DFT results

## AlWSe4 [Cmmm]
optB88-vdW results
ΔHf: -0.33 eV atom⁻¹

## PdLaAs [F-43m]
AM05 results
V/N: 23.3 A^3/atom

## ZnMg3O4 [R-3m], -1.5% uniaxial strain along [0001]
rMGGAC results
theoretical Eg^dir: 4.422 eV

## Ca4O4BrCl3 [Cm]
HSE06+D3(BJ) results
ΔHf: -2.36 eV atom⁻¹

## In2SbGaAlAs5 [Cm]
DFT (r2SCAN) results
V/N: 26.8 A^3/atom

## Pb3Ru5 [Cmmm]
DFT (r2SCAN) results
remark: without LO-TO splitting
top zone-centre optical mode: 191 cm⁻¹

## Ca4PbO5 [I4], on the lattice of Sr4PbO5
SevenNet-l3i5 (machine-learned potential) results
frequency of the lowest Γ-point optical mode (negative values denote imaginary frequencies): -40.06 cm⁻¹

## Sn4AgPd [P4/mmm]
hybrid DFT (HSE06) results
DOS near EF (about ±0.4 eV): 0.385 states/eV per atom

## BaPt4Ga [F-43m]
r²SCAN+SOC results
theoretical band gap: 0.00 eV

## PtSeTe [C2/m], +1.5% shear strain between [010] and [001]
r²SCAN+D3(BJ) results
DOS near EF (about ±0.2 eV): 0.334 states/eV per atom
strain-induced change in total energy: 0.899 meV per atom
shear stress σs: 0.831 GPa

## SiSSe [Cmmm], at 4 GPa
rev-vdW-DF2 results
cell parameter a: 7.547 Å
unit-cell parameter b: 9.713 Å
c-axis length: 3.463 Å
mass per unit volume: 3.640 g/cm³
mean NN distance: 2.188 Å
smallest first-neighbour distance of silicon: 2.137 Å
measured: SiSSe (phase not stated) at ambient pressure: density = 2.63 g/cm³ (orthorhombic, shock-synthesised)

## VNb2Ta2N5 [P3m1]
DFT-PBEsol results
DOS near EF (about ±0.2 eV): 0.109 states/eV per atom
arithmetic mean of the Voigt and Reuss shear moduli: 240.8 GPa
Young's modulus E in the Hill approximation: 586.6 GPa
elastic stiffness c11: 630.7 GPa
elastic stiffness c12: 211.5 GPa
elastic stiffness c13: 151.4 GPa

## CsAgOsO4 [I-4]
MACE-MPA-0 (machine-learned potential) results
remark: without LO-TO splitting
top zone-centre optical mode: 813 cm⁻¹

## ZrSSe [P-3m1]
r²SCAN+D3(BJ) results
remark: without LO-TO splitting
top zone-centre optical mode: 330 cm⁻¹

## trigonal BaSi2 [P-3m1], -2.4% uniaxial strain along [0001]
hybrid DFT (HSE06) results
remark: without LO-TO splitting
top zone-centre optical mode: 409 cm⁻¹
measured: BaSi2 (orthorhombic, Pnma): highest zone-centre phonon = 486 cm⁻¹ (film, Raman microscopy)

## Cd3Mg2S5 [Imm2]
DFT (r2SCAN) results
frequency of the lowest Γ-point optical mode (negative values denote imaginary frequencies): 43.02 cm⁻¹
ε∞ (isotropic average): 4.694
directionally averaged long-wavelength refractive index: 2.167

## Rh2SrGeAs [Fmm2]
PET-OMAD-S (machine-learned potential) results
largest normal-mode wavenumber at the simulation cell's Brillouin-zone center: 243.9 cm⁻¹

## In2Al2N3Sb [Pm], +3% biaxial strain in the (100) plane
PET-OMat-S (machine-learned potential) results
V/N: 17.7 A^3/atom

## Al2Cu2Ag [Cm]
DFT-PBEsol results
DOS near EF (about ±0.2 eV): 0.188 states/eV per atom
intraband plasma frequency ωp (isotropic average): 6.359 eV
product of resistivity and electron mean free path, averaged over directions: 13.71 10⁻¹⁶ Ω m²

## InMg2 [Pmmn]
DFT-PBEsol results
cell parameter a: 3.366 Å
unit-cell parameter b: 4.847 Å
c-axis length: 8.276 Å
mass per unit volume: 4.020 g/cm³
mean NN distance: 2.941 Å

## GaTlLi2Te4 [I-4], -1% uniaxial strain along [001]
DFT (r2SCAN) results
strain-induced change in total energy: 0.202 meV per atom
uniaxial tensile stress (negative in compression): -0.197 GPa

## BaCaIn2Al2Te8 [P422], -2% biaxial strain in the (001) plane
DFT (r2SCAN) results
cell parameter a: 8.281 Å
c-axis length: 7.104 Å
mass per unit volume: 5.051 g/cm³
mean NN distance: 2.788 Å
smallest first-neighbour distance of indium: 2.812 Å
maximum distance from In to its first-shell neighbors: 2.812 Å

## ZrMgN2 [I41/amd], -3% biaxial strain in the (001) plane
DFT (r2SCAN) results
V/N: 11.1 A^3/atom

## ThSi2-type yttrium disilicide, +1.5% uniaxial strain along [100]
PET-OMat-S (machine-learned potential) results
remark: without LO-TO splitting
top zone-centre optical mode: 395 cm⁻¹